PBE gives Bi2 Cr1 Mn1 Yb1 in P3m1 ((0001) in-plane biaxial strain of +3%, no out-of-plane cell relaxation) (remark: 4f moments left out) a magnetization M of 0.1 μB per atom.
PBE gives Al1 C1 Pr3 in Pm-3m an electronic density of states near the Fermi level (within about 0.2 eV) of 4.045 states/eV per atom, a spin polarization near E_F of 83.46 % and a largest single-site spin moment (m_max) of 1.848 μB.
In the lab, LiI (Fm-3m) shows a highest zone-centre phonon of 144 cm⁻¹ (film, far-infrared transmission). PBE predicts that LiI in Fm-3m (remark: without LO-TO splitting) has a highest phonon wavenumber at q = 0 (without LO–TO splitting) of 124 cm-1.
Measurements on unstrained Nb2O5 (C2/c) find a volume of 11.91 Å³/atom (diffraction). PBE predicts that B-Nb2O5 in C2/c (+2% uniaxial strain along [010]) has a cell volume per atom of 13 Å^3/atom.
PET-MAD-S 1.6 (machine-learned potential) predicts that CsTi2CP in P4mm (remark: without LO-TO splitting) has a highest phonon wavenumber at q = 0 (without LO–TO splitting) of 525 cm-1.
HSE06 predicts that Ga2 O6 Sr1 Ti1 in R32 has a calculated bandgap of 3.1 eV.
Experiment gives YAs (Fm-3m) a volume of 24.21 Å³/atom (diffraction). PBE gives rock-salt YAs a cell volume per atom of 25 Å^3/atom.
r2SCAN predicts that Mg1 O3 Zn2 in P3m1 (P3m1 atomic arrangement with 33% mixed pairs) has a cell volume per atom of 12 Å^3/atom.
PBE predicts that Cs2 F3 Rb1 in I4/mmm has a cell volume per atom of 27 Å^3/atom.
PBEsol predicts that Mo1 Nb1 O9 W1 in P4mm (at the lattice parameters of WMoIrO9) has an electronic density of states near the Fermi level (within about 0.4 eV) of 0.318 states/eV per atom.
LDA predicts that Ru3 Si2 Y1 in P6/mmm ((11-20) plane strained biaxially by -0.5%) has a cell volume per atom of 15 Å^3/atom.
r²SCAN+D3(BJ) gives In6 S1 Se3 Te2 in Cm an orientationally averaged effective hole mass (harmonic average) of 0.255 mₑ.
PBE+U gives SrLa2Ni2O7 in I4/mmm a ΔH_f of -2.6 eV atom⁻¹.
vdW-DF2 predicts that Lu1 O7 Si2 Y1 in C2 ((001) plane strained biaxially by -1.6%) has an orientationally averaged effective hole mass (harmonic average) of 2.916 mₑ.
AM05 gives Ag1 Cu1 Pd1 Sn1 in R3m (at the lattice parameters of AgCuNiSn) an electronic density of states near the Fermi level (within about 0.2 eV) of 0.306 states/eV per atom.
PBEsol gives ordered Sc0.75In0.25N in C2/m an orientationally averaged effective hole mass (harmonic average) of 0.592 mₑ.
rev-vdW-DF2 gives Ge2 Te5 Y2 in P-3m1 a volumetric mass density of 5.738 g/cm³, a mean NN distance of 2.991 Å, a lattice parameter a of 4.297 Å, a unit-cell edge length c of 17.39 Å and a ⟨d⟩ from the Y site to its 6 NNs of 3.087 Å.
r²SCAN+rVV10 predicts that As1 O4 Ta1 in Cmcm (remark: doubtful: it includes the strain energy of another functional's geometry) has a ΔH_f of -2.2 eV atom⁻¹.
r2SCAN predicts that ordered Sn0.0625Ge0.1875Si0.75 in R3m ((0001) in-plane biaxial strain of +1.5%, no out-of-plane cell relaxation) has a strain energy per atom of 6.324 meV atom⁻¹ and an average in-plane stress (tensile positive) of 3.123 GPa.
PBE gives Fe1 Ge2 La1 Mn1 in I-4m2 a lattice parameter a of 4.106 Å, a unit-cell edge length c of 10.69 Å, a volumetric mass density of 7.278 g/cm³ and a mean NN distance of 2.582 Å.
r2SCAN predicts that Nb2 O10 Ta1 V1 in Pm (+2% strain along the [010] axis, no transverse cell relaxation) has a mean NN distance of 1.834 Å, a minimum distance from V to its nearest neighbors of 1.600 Å and a d_max from V to its first coordination shell of 2.024 Å.
MACE-MPA-0+D3(BJ) (machine-learned potential) gives ordered In0.75Ga0.25P in P-43m (uniaxially strained by -2% along [110]) a lowest q = 0 optical phonon frequency ν_opt (minus sign if imaginary) of 63.71 cm-1.
HSE06@PBE gives Ag1 Bi1 O2 in Pmc2_1 a calculated bandgap of 1.6 eV.
MACE-MPA-0 (machine-learned potential) gives Co1 Pb2 Se2 Te1 in P3m1 (remark: without LO-TO splitting) a highest phonon wavenumber at q = 0 (without LO–TO splitting) of 178 cm-1.
rev-vdW-DF2 predicts that ordered ReW0.5Mo0.5Te4 in Pm has a calculated bandgap of 0.0 eV.
PBEsol predicts that In in P6/mmm (remark: doubtful) has a mean NN distance of 3.034 Å and a ⟨d⟩ from the In site to its 6 NNs of 3.127 Å.
PBEsol gives Ag1 B1 Ge1 in P6_3/mmc (at the lattice parameters of AgBSi) a mean NN distance of 2.264 Å and a ⟨d⟩ from the Ge site to its 3 NNs of 1.981 Å.
PW91 gives In1 N6 Sc4 Y1 in Pm an electron effective mass m* of 0.26 mₑ.
Measurements on N4 Sn3 (γ, spinel, Fd-3m) find a band gap of 1.6 eV (direct, approximate). LDA gives N4 Sn3 in P31c a calculated direct gap E_g,dir of 0.320 eV.
PBEsol predicts that Ga2Al2SiO8 in C2/m (+0.8% biaxial strain in the (001) plane) has a calculated direct gap E_g,dir of 2.988 eV.
LDA predicts that Ag2 Bi1 Co1 in Fm-3m has a largest single-site spin moment (m_max) of 1.087 μB.
LDA gives InLiO in P4/mmm (at 7.5 GPa) (remark: without LO-TO splitting) a highest phonon wavenumber at q = 0 (without LO–TO splitting) of 416 cm-1.